First-principles data

According to PBE+D3(BJ), a sheet of InGaSSe (R3m) (3 layers) has a mean distance to the nearest neighbour of 2.508 Å, a height between the outermost atoms of 21.04 Å and a mean spacing of the layers of 8.012 Å.
At the PBEsol level, a neutral Rh vacancy (VRh) in orthorhombic RhPtO4 (#65) (24-atom cell, from the pure elements) shows a defect formation energy of 4.35 eV.
According to LDA, a Se substitutional on I (SeI) in a sheet of zinc diiodide (1 in 24) has an electron affinity of 5.64 eV.
At the PBE level, the (11-20) surface of rhombohedral WTi3C4 (#166) (4.6 Å film) shows a work function of 4.12 eV.
According to PBEsol, trigonal Rb2Pb2Sn2O7 (#147) has an energy of formation of -1.47 eV per atom.
According to PBEsol, monoclinic cesium strontium bromide (#8) has an energy of formation of -2.14 eV per atom.
According to PBEsol, the (1 1 0) surface of orthorhombic ordered Ge0.5Si0.5O2 (#20) (5.0 Å film) has a calculated band gap of 4.27 eV.
At the LDA level, an atomically thin sheet of hexagonal ordered GaTe0.5Se0.5 (#186) (1 layer) (remark: doubtful) shows an ionization potential of 5.21 eV.
According to PBE0@PBE, the (1 1 0) surface of hieratite (potassium fluorosilicate) (5.7 Å film) has a calculated band gap of 9.66 eV. In experiments on bulk K2SiF6 (Fm-3m), the optical gap is 9.6 eV (powder, 7.3 K, exciton peak in synchrotron VUV luminescence excitation spectrum).
At the EAM (force field) level, the (10-10) surface of rhombohedral PdNi (#166) (4.7 Å film) shows a surface energy of 1.70 J/m².
According to rev-vdW-DF2, an atomically thin sheet of monoclinic GeTe3S (#8) (1 layer) has a cleavage energy of 0.36 J/m².
According to vdW-DF-C09, As substituting for Se (next to 3 Ta) in TaMoSe4 (P-6m2) (1 in 16) has a density of states within about 0.4 eV of the Fermi level of 0.393 states/eV per atom.
According to PBEsol, the (1 0 0) surface of monoclinic NbW2CN2 (#5) (12.1 Å film) has a surface energy of 3.38 J/m².
At the PBEsol level, NiSbSe (P213) shows a density of states within about 0.4 eV of the Fermi level of 0.452 states/eV per atom.
At the SevenNet-l3i5 (machine-learned potential) level, the (0 0 1) surface of orthorhombic ordered Mg0.8Zn0.2O (#71) (7.5 Å film) shows a surface energy of 2.10 J/m².
According to vdW-DF-cx, the (1 1 0) surface of L10 IrV (#123) (11.5 Å film) has a density of states within about 0.2 eV of the Fermi level of 1.068 states/eV per atom.
At the SevenNet-l3i5 (machine-learned potential) level, a neutral Cd vacancy (VCd) (site 1 of 2) in rhombohedral Cd2HfZrO6 (#146) (30-atom cell, from the pure elements) shows a defect formation energy of 4.15 eV.
According to MACE-MPA-0 (machine-learned potential), rhombohedral LuAl3O6 (#148) has an energy of formation of -3.23 eV per atom.
At the PBEsol+D3(BJ) level, lautite (CuAsS) shows a density of states within about 0.4 eV of the Fermi level of 0.101 states/eV per atom.
At the PBEsol level, Cd substituting for Ni (site 1 of 3) in CaHfNi10 (P6/mmm) (10% Cd) shows a density of states within about 0.4 eV of the Fermi level of 0.998 states/eV per atom, a spin polarisation near the Fermi level of -17.36 % and a largest spin moment on one atom of 0.223 μB.
According to PBEsol, orthorhombic IrNi2Cu (#47) has an energy of formation of 0.05 eV per atom.
According to PBE, Pd substituting for Pt in PtHg4 (Im-3m) (1 in 5) (remark: doubtful: it includes the strain energy of another functional's geometry) has a substitution energy of -0.06 eV.
At the PBE+D3(BJ) level, an atomically thin sheet of monoclinic InGa2AlS6 (#8) (2 layers) (remark: doubtful) shows an electron affinity of 5.34 eV.
According to MACE-MPA-0 (machine-learned potential), tetragonal Zn4TeSeS2 (#111) has an energy of formation of -0.66 eV per atom.
At the PBEsol level, the (110) surface of NiO2 (I4/m) (20.0 Å film) shows a surface energy of 0.78 J/m².
According to PBE, the (0 0 1) surface of rutile iridium dioxide (7.9 Å film) has a work function of 4.96 eV.
According to PBEsol, Sc3B5As4P4 (Pm) has a mean distance from As to its nearest neighbour of 2.053 Å and a mean distance from P to its nearest neighbour of 1.933 Å.
At the PBE+D3(BJ) level, a neutral W-on-Mo antisite defect (WMo) in trigonal WMoS2Te2 (#156) (24-atom cell) shows a calculated widest gap near the Fermi level of 0.437 eV and a calculated gap between filled and empty levels of 0.437 eV.
At the PBE+D3(BJ) level, monoclinic Ta2Se3S2 (#12) (remark: doubtful: the cell and its end members may not have kept one structure) shows an energy of mixing from Ta2S5 and Ta2Se5 in the C2/m structure of 10.41 meV/atom.
At the r²SCAN level, a neutral Si vacancy (VSi) (site 1 of 3) in monoclinic ordered Si2.5Ge1.5C (#5) (30-atom cell) (remark: doubtful: the moment doesn't fit the electron count, so bands are partly filled on this k-mesh) shows a net spin moment of the cell of 1.199 μB and a largest spin moment on one atom of 0.235 μB.
At the PBE level, the (1 0 1) surface of tetragonal CaCdF4 (#123) (6.4 Å film) shows an electron affinity of 3.79 eV.
At the r2SCAN+rVV10 level, a Te substitutional on Cl (TeCl) in monoclinic CaCH2O3Cl (#12) (1 in 4) shows a net spin moment of the cell of 1 μB and a largest spin moment on one atom of 0.463 μB.